Simulation summary

Experiment gives CrB2 (P6/mmm) an ordered moment of 0.5 μB (for Cr, in a cycloidal order, by neutron scattering, on a very thin sample). At the MS-PBEl level, AlB2-type CrB<sub>2</sub> shows a density of states within about 0.2 eV of the Fermi energy of 0.405 states/eV per atom, a ⟨v<sub>F</sub>⟩ of 3.424 10⁵ m/s, a spin polarization ratio near the Fermi energy of 60.98 % and a largest atomic spin magnetic moment of 2.024 Bohr magnetons.

At the GGA-PBEsol level, CrTlF<sub>6</sub> [R-3] shows a formation energy of -2.2 eV atom⁻¹.

At the PET-MAD-S 1.6 (machine-learned potential) level, Mg<sub>6</sub>Ca<sub>3</sub>Sb<sub>2</sub>PAs<sub>3</sub> [P31m] shows an average volume per atom of 25 Å³ per atom.

At the r²SCAN level, Ag2CdCl4 [C2/m] shows a formation energy of -0.9 eV atom⁻¹.

According to r²SCAN, TiSiGe [P2/c] (-3% (010) biaxial strain) has an average volume per atom of 14 Å³ per atom.

According to r2SCAN+D3(BJ), WMoV<sub>2</sub>S<sub>8</sub> [Pmm2] (with the lattice vectors of Ta<sub>2</sub>MoWS<sub>8</sub>) has a nearest-neighbor distance averaged over all atoms of 2.381 angstrom and an average distance from the V site to its 6 nearest neighbors of 2.374 angstrom.

According to DFT-LDA, NbPSe [P4/nmm] has a formation energy of -0.7 eV atom⁻¹.

At the TASK level, Bi<sub>3</sub>Cd<sub>4</sub>Cs [P4/mmm] (remark: doubtful) shows a density of states within about 0.2 eV of the Fermi energy of 0.096 states/eV per atom.

When Sr3N2 (phase not stated) is measured, the formation enthalpy is -93.5 kcal/mol, or -0.811 eV/atom (298 K). At the r²SCAN level, Sr<sub>3</sub>N<sub>2</sub> [P-3m1] shows a formation energy of -0.6 eV atom⁻¹.

At the PET-OMat-S (machine-learned potential) level, Co<sub>5</sub>Rh [P-62m] shows an average volume per atom of 11 Å³ per atom.

At the rVV10 level, Pt<sub>4</sub>ZrSe<sub>8</sub>Te<sub>2</sub> [P3m1] shows a lowest zone-centre optic mode frequency (negative when imaginary) of 17.32 cm⁻¹.

According to r²SCAN, Zn<sub>5</sub>RuSc [P4/mmm] (+1.2% (001) biaxial strain) has a density of states within about 0.2 eV of the Fermi energy of 0.573 states/eV per atom, a strain energy of 1.143 meV atom⁻¹ and an average in-plane stress (σ<sub>xx</sub> + σ<sub>yy</sub>)/2 (tensile > 0) of 0.838 GPa.

According to r²SCAN, CuPd<sub>2</sub>Pt [P4/mmm] has a θ<sub>D</sub>^el of 282.9 K.

At the GGA-PBEsol level, Nb<sub>3</sub>TaB<sub>4</sub> [Pm-3m] (uniaxially strained by -0.8% along [110]) shows an average volume per atom of 12 Å³ per atom.

According to r2SCAN+D3(BJ), Ge<sub>3</sub>SSe<sub>3</sub>Te<sub>2</sub> [P3m1] (-1.2% (0001) biaxial strain) has a strain perpendicular to the (0001) plane of 0.882 %.

According to PET-OMat-S (machine-learned potential), Mo<sub>2</sub>Si [I4/mcm] has an average volume per atom of 15 Å³ per atom.